First-principles data

cobalt dichloride in C2/m, No. 12, using the MnCl2 cell parameters / r²SCAN0 / calculated VBM–CBM gap 5.6 eV; vs expt.: unstrained CoCl2 (R-3m): optical gap 3.35 eV (single crystal, charge-transfer absorption edge)
Mo3WTe8 in Imm2, No. 44, ε_biax = -0.5% in the (010) plane / rev-vdW-DF2 / calculated VBM–CBM gap 0.7 eV
ReNb2WS8 in P-6m2, No. 187 / PBE+D3(BJ) / calculated VBM–CBM gap 0.0 eV
spinel CdCr2S4 in Fd-3m, +1% biaxial strain in the (001) plane / DFT-HSE06 / calculated VBM–CBM gap 2.0 eV; vs expt.: unstrained CdCr2S4 (spinel, Fd-3m): optical gap 1.6 eV (300 K, approximate)
Al2SeS in P-6m2, P-6m2 order with 0% unlike pairs / r²SCAN+D3(BJ) / calculated VBM–CBM gap 1.6 eV
NiCo2Si6 in I4/mmm, No. 139, +2% uniaxial strain parallel to [110] / AM05 / calculated VBM–CBM gap 0.0 eV
niobia in I4/mmm, No. 139 / HSE06@PBE / calculated VBM–CBM gap 2.9 eV; vs expt.: Nb2O5 (phase not stated): band gap 3.4 eV (approximate)
ScYGaN3 in C2/c, on the lattice of ScInGaN3 / HSEsol / calculated VBM–CBM gap 1.7 eV
nickel(II) tungstate in Cmmm, No. 65, (010)-layered antiferromagnetic order / rev-vdW-DF2 / calculated VBM–CBM gap 0.0 eV; vs expt.: NiWO4 (wolframite, P2/c): band gap 2.97 eV
wurtzite MgTe in P63mc / GW (G0W0@PBE) / calculated VBM–CBM gap 3.6 eV; vs expt.: band gap 3.49 eV (β, wurtzite, direct)
ScPb2NbO6 in Amm2 / DFT-PBEsol / calculated VBM–CBM gap 2.7 eV; vs expt.: ScPb2NbO6 (alloy, Pm-3m): band gap 3.2 eV (optical absorption edge)
ZrSnS2Te2, isolated sheet, in-plane εxx = εyy = -0.75% / DFT-r2SCAN / calculated VBM–CBM gap 0.0 eV
VSe2 in R3m / DFT (LDA) / calculated VBM–CBM gap 0.0 eV
Mo2SeTe3 in P3m1, No. 156, ε_biax = +1.5% in the (0001) plane / DFT-HSE06 / calculated VBM–CBM gap 0.8 eV
Ge2CO2 in I-4m2, -0.5% biaxial strain in the (001) plane / PBE+D3(BJ) / calculated VBM–CBM gap 1.5 eV
MoWSe2Te2 in Cm, No. 8, +2.4% uniaxial deformation along [010], cell otherwise fixed / DFT (LDA) / calculated VBM–CBM gap 0.7 eV
Li2BrCl in R-3m / HSE06@PBE / calculated VBM–CBM gap 6.3 eV
MoW2TaS8 in Pmm2, No. 25, +4.5% [100]/[001] shear strain / PBE+D3(BJ) / calculated VBM–CBM gap 0.0 eV
hexagonal cadmium telluride, ε_biax = +1% in the (0001) plane / DFT-PBE / calculated VBM–CBM gap 0.6 eV; vs expt.: CdTe (wurtzite, P63mc): band gap 1.53 eV (nanostructure, micro-photoluminescence)
hexagonal close-packed iridium, ε_biax = +3% in the (11-20) plane / DFT-PBEsol / calculated VBM–CBM gap 0.0 eV; vs expt.: unstrained Ir (fcc, Fm-3m): band gap 0 eV (a metal, no gap)
AlCuNiRu in P4mm, No. 99, +2% uniaxial deformation along [001], cell otherwise fixed / DFT-PBE / calculated VBM–CBM gap 0.0 eV
Sn5Ge4Si in Cm, No. 8, +1% uniaxial strain parallel to [010] / DFT (LDA) / calculated VBM–CBM gap 0.0 eV
Mo6IrAu in Pm-3, +2% biaxial strain in the (110) plane / rev-vdW-DF2 / calculated VBM–CBM gap 0.0 eV
HZO in P-4m2, No. 115, ε_biax = +0.5% in the (001) plane / HSE06@PBE / calculated VBM–CBM gap 6.2 eV
In3GaSe3S in P3m1, -1.2% biaxial strain in the (0001) plane / r²SCAN+rVV10 / calculated VBM–CBM gap 1.2 eV
Cs2ZrI6 in Fm-3m / DFT (LDA) / calculated VBM–CBM gap 1.5 eV
AlGa2InO6 in R3, No. 146, ordered R3 structure with 54% unlike-atom pairs / DFT-PBEsol / calculated VBM–CBM gap 2.3 eV
MgCd6SeTe6 in Cm, No. 8 / WC / calculated VBM–CBM gap 0.7 eV
SiGe in Pmma, No. 51 / DFT-PBE / calculated VBM–CBM gap 0.3 eV; vs expt.: Si0.5Ge0.5 (alloy, amorphous): optical gap 1.45 eV (film, hydrogenated a-Si,Ge:H, about 50 at.% Ge, glow discharge, Tauc plot)
Ti2CaBaO6 in P4mm, No. 99 / HSEsol / calculated VBM–CBM gap 3.2 eV
HfWCr2N4 in P3m1, No. 156, biaxially strained by -3% in the (0001) plane, cell otherwise fixed / DFT-PBE (remark: doubtful) / calculated VBM–CBM gap 0.0 eV
MgTiGeO5 in Amm2, +4.5% biaxial strain in the (100) plane / HSEsol / calculated VBM–CBM gap 3.8 eV